Task: estimate the WC result for cubic SrCa3 (Pm-3m).
Answer: calculated band gap 0.00 eV

Q: What does PBE+D3(BJ) give for a neutral Bi-site vacancy (site 2 of 3) in triclinic Bi3SbSeTe5 (P1) (30-atom host supercell)?
A: The mean outward shift of the defect site's first shell of neighbours is -0.061 Å and the largest shift of a host atom is 0.280 Å.

Task: estimate the PBE result for a neutral Si vacancy (next to 1 Mo, 1 Nb, 9 Si and 3 Ta) in TaNbMoSi6 (P2) (36-atom cell, from the pure elements).
Answer: formation energy 2.03 eV

Task: estimate the PBE+D3(BJ) result for a 2D form of rhombohedral Zr2N2ClBr (R3m) (1-layer slab).
Answer: cleavage energy 0.30 J/m²

Q: What does SevenNet-0 (machine-learned potential) give for orthorhombic Li2Ag2SO (Immm)?
A: The shear modulus (Hill average) is 12.39 GPa, the Young's modulus (Hill average) is 34.16 GPa, the highest zone-centre vibration of the computed cell is 518.1 cm⁻¹, the energy of mixing from LiAgO and LiAgS in the I4/mmm structure is 36.51 meV/atom, the Poisson's ratio (Hill average) is 0.378 and the longitudinal speed of sound in a polycrystal is 3.853 km/s.

Task: estimate the PBE result for the (010) orthorhombic CoFe surface (Imma) (film thickness 7.9 Å).
Answer: density of states within about 0.2 eV of the Fermi level 0.894 states/eV per atom, spin polarisation near the Fermi level -62.60 % and largest spin moment on one atom 2.681 μB

Task: estimate the revTPSS result for the (110) surface of NaSi2N3 (Cmc21) (4.8 Å film) (remark: doubtful: it includes the strain energy of another functional's geometry).
Answer: surface energy 1.34 J/m²

Q: What does PBE give for a neutral N-site vacancy (site 3 of 6) in trigonal In2GaN3 (P3m1) (36-atom host supercell) (remark: doubtful)?
A: The calculated widest gap near the Fermi level is 0.368 eV.

Q: What does PBE+D4 give for a neutral Hg vacancy in CdHgSeTe (P3m1) (36-atom cell, from the pure elements) (remark: doubtful: it includes the strain energy of another functional's geometry)?
A: The formation energy is 1.91 eV.

Task: estimate the PBE result for a neutral Cu-site vacancy in tetragonal MnCuAl4 (I422) (24-atom supercell, elemental reference states).
Answer: formation energy 0.86 eV

Q: What does PET-OMAD-S+D3(BJ) (machine-learned potential) give for WO2 (R3m)?
A: The volume is 11.3 Å³ per atom.
As measured, WO2 (P21/c) has a volume of 11.09 Å³/atom (diffraction).

Q: What does PBE give for the (10-10) alpha-Co surface (film thickness 10.8 Å)?
A: The density of states within about 0.2 eV of the Fermi level is 0.945 states/eV per atom, the spin polarisation near the Fermi level is -68.61 % and the largest spin moment on one atom is 1.845 μB.

Task: estimate the HSE06@PBE result for the (11-20) rhombohedral BaSrPI surface (R3m) (film thickness 4.6 Å).
Answer: ionization potential 3.67 eV

Task: estimate the PET-OMat-S (machine-learned potential) result for the (100) orthorhombic GeSe2 surface (Fdd2) (film thickness 6.9 Å).
Answer: surface energy 0.27 J/m²

Q: What does MEAM (force field) give for the neutral vacancy in hcp Al (48-atom supercell, elemental reference states)?
A: The formation energy is 0.65 eV.
In experiments on Al (fcc, Fm-3m), the vacancy formation energy is 0.67 eV (weighted average of published experiments).

Task: estimate the PBE+D3(BJ) result for a sheet of CrBr2 (C2/m) (4 layers) (remark: not the ground state).
Answer: electron affinity 4.45 eV

Task: estimate the PET-OMAD-S (machine-learned potential) result for the (110) tetragonal VAuZn2 surface (P4/mmm) (film thickness 5.8 Å).
Answer: surface energy 1.44 J/m²

Q: What does WC give for the (100) orthorhombic PtNiGeSi surface (Pmn21) (film thickness 3.6 Å)?
A: The work function is 4.81 eV.

Task: estimate the SCAN result for a Bi atom occupying a Sb lattice site in cubic AuSb2 (Pa-3) (12.5% Bi-doped).
Answer: density of states within about 0.4 eV of the Fermi level 0.409 states/eV per atom

Q: What does r2SCAN+D3(BJ) give for a 2D form of hexagonal Hg3AsSe3SI (P63mc) (N = 2 layers)?
A: The hole mass (harmonic mean over directions) is 0.506 m_e.

Q: What does PBE+D3(BJ) give for a 2D form of monoclinic Sn2PtS2Se4 (Cm) (1-layer slab)?
A: The cleavage energy is 0.39 J/m².

Task: estimate the PBEsol result for monoclinic ZnS (Cm).
Answer: lattice constant a 6.558 Å, lattice constant b 3.786 Å and lattice constant c 21.81 Å

Task: estimate the PBE result for an In atom occupying an Al lattice site (site 5 of 6) in trigonal Al2AsP (P3m1) (site fraction 1/18) (remark: doubtful: it includes the strain energy of another functional's geometry).
Answer: substitution energy 0.76 eV

Task: estimate the PBEsol result for β-quartz GeO2 (P6222).
Answer: volume 16.4 Å³ per atom
When GeO2 (P42/mnm) is measured, the volume is 9.21 Å³/atom (diffraction).

Task: estimate the r2SCAN+rVV10 result for the (001) surface of wulfenite (PbMoO4) (I41/a) (6.0 Å film).
Answer: ionization potential 7.35 eV

Task: estimate the r2SCAN+rVV10 result for the (110) tetragonal RhO2 surface (P42/mnm) (film thickness 9.5 Å) (remark: doubtful: it includes the strain energy of another functional's geometry).
Answer: surface energy 1.75 J/m²

Q: What does r2SCAN give for the (010) orthorhombic TaNb2C3 surface (Immm) (film thickness 4.5 Å)?
A: The work function is 3.22 eV.

Task: estimate the PET-MAD-S 1.6 (machine-learned potential) result for a neutral Li vacancy in LiSr4Mg (I422) (24-atom cell, from the pure elements).
Answer: formation energy 0.38 eV

Task: estimate the vdW-DF-C09 result for orthorhombic Hf3ZrC4 (Cmmm).
Answer: density of states within about 0.4 eV of the Fermi level 0.149 states/eV per atom

Task: estimate the r2SCAN+rVV10 result for the (110) tetragonal YScN2 surface (P4/mmm) (film thickness 4.7 Å).
Answer: ionization potential 3.03 eV

Q: What does PBE give for the (110) tetragonal HfPtBi surface (I4mm) (film thickness 12.1 Å)?
A: The mean distance to the nearest neighbour is 2.827 Å, the distance between the film's outermost nuclei is 9.873 Å and the shortest distance between two atoms is 2.594 Å.

Q: What does PBE give for neutral antisite In on the P sublattice (site 2 of 4) in monoclinic InGa4P4Sb (Cm) (30-atom host supercell) (remark: doubtful)?
A: The net spin moment of the cell is 0.136 μB and the largest spin moment on one atom is 0.012 μB.